We ran SCAN+rVV10 on Sn3O2I2 (C2/m) and found that its calculated band gap is 1.09 eV.

When GaIn2La3 (P-3m1, #164) is calculated with HSE06 hybrid DFT (remark: without LO-TO splitting), the highest zone-center phonon frequency is 147 cm-1.

When RbSe2Y (R-3m, #166) is calculated with SevenNet-l3i5 (machine-learned potential), the volume is 31.4 Å³/atom.

When Al5NiSc3 (P-62m, #189) is calculated with SevenNet-0 (machine-learned potential), the formation energy is -0.57 eV/atom.

When Hf2IrRh (Fm-3m, #225) (lattice fixed to that of Y2IrRh) is calculated with HSEsol+SOC, the density of states within about 0.2 eV of the Fermi level is 0.637 states/eV per atom and the mean Fermi velocity is 5.207 10⁵ m/s.

When MgPdPtSi (F-43m, #216) is calculated with r²SCAN+SOC, the density of states within about 0.2 eV of the Fermi level is 0.373 states/eV per atom and the mean Fermi velocity is 8.387 10⁵ m/s.

We ran AM05 on SSeV (P3m1, #156) and found that its net magnetic moment is 0.22 μB/atom.

When NbTe2 (R3m) is calculated with vdW-DF-cx, the volume is 25.9 Å³/atom. In the lab, NbTe2 (C2/m) shows a volume of 26.20 Å³/atom (diffraction).

We ran HSE06 hybrid DFT on La4O (Pm-3m, #221) (-0.8% (110) biaxial strain) (remark: without LO-TO splitting) and found that its highest zone-center phonon frequency is 247 cm-1.

We ran r2SCAN meta-GGA on L12 Ni3V and found that its volume is 11.0 Å³/atom. In the lab, Ni3V (I4/mmm) shows a volume of 11.14 Å³/atom (diffraction).

We ran PET-OMAD-S (machine-learned potential) on BHf5N4 (I4/m, #87) and found that its bulk modulus is 238 GPa.

When Cd2O3Zn (Cc, #9) is calculated with r²SCAN+D4, the calculated band gap is 0.22 eV.

We ran DFT (PBEsol) on ordered Sn0.25Si0.25Ge0.5 (P3m1, #156) (+1.5% [1-100] uniaxial strain) and found that its lowest optical phonon at the zone centre (negative if imaginary) is 33.02 cm⁻¹.

When SnPt2S2TeSe3 (Cm) is calculated with HSE06+D3(BJ) (remark: doubtful: the gap is so narrow that the bands may be crossed or inverted), the calculated band gap is 0.08 eV.

When Ag3Pd5 (Cmmm, #65) is calculated with PET-OMAD-S (machine-learned potential), the lowest optical phonon at the zone centre (negative if imaginary) is 90.32 cm⁻¹.

We ran PET-OMat-S (machine-learned potential) on Hf2Mo2CN2 (Imm2) and found that its lowest optical phonon at the zone centre (negative if imaginary) is 101.1 cm⁻¹.

When C3Ge5 (I-42m, #121) (lattice fixed to that of Si5C3) is calculated with HSE06 hybrid DFT, the calculated smallest direct gap is 0.927 eV.

When Mo3Nb (P4/mmm, #123) is calculated with DFT (PBEsol), the density of states within about 0.4 eV of the Fermi level is 0.543 states/eV per atom and the highest zone-centre vibration of the computed cell is 276.4 cm⁻¹.

We ran DFT (PBEsol) on Cu2Ga2Se3S (C2) (at 1 GPa) and found that its calculated smallest direct gap is 0.355 eV. When CuGaS0.5Se1.5 (alloy, I-42d) at ambient pressure is measured, the band gap is 1.87 eV (experimental value quoted from Samanta).

When Al5Rh4Ta (P4/mmm, #123) (lattice fixed to that of TaNi4Al5) is calculated with DFT (PBEsol), the resistivity from phonons at 300 K (in the basal plane) is 8.599 μΩ cm, the resistivity from phonons at 300 K (along c) is 11.93 μΩ cm, the electron-phonon coupling constant λ is 0.166 and the electrons' mean free path at 300 K is 25.51 nm.

We ran r2SCAN meta-GGA on AsF5K2O (I4mm, #107) (remark: doubtful) and found that its hole mass (harmonic mean over directions) is 3.857 m_e.

When NbZrCu2 (P4mm) is calculated with HSE06 hybrid DFT (remark: without LO-TO splitting), the highest zone-center phonon frequency is 245 cm-1.

We ran r2SCAN meta-GGA on Cd6HgSe3Te4 (R3m) (remark: without LO-TO splitting) and found that its highest zone-center phonon frequency is 189 cm-1.

We ran r2SCAN meta-GGA on MgScZr2 (Pmm2, #25) and found that its density of states within about 0.2 eV of the Fermi level is 0.899 states/eV per atom, its mean Fermi velocity is 2.474 10⁵ m/s, its Drude plasma energy (mean over directions) is 2.650 eV and its resistivity times mean free path, ρλ (mean over directions) is 22.40 10⁻¹⁶ Ω m².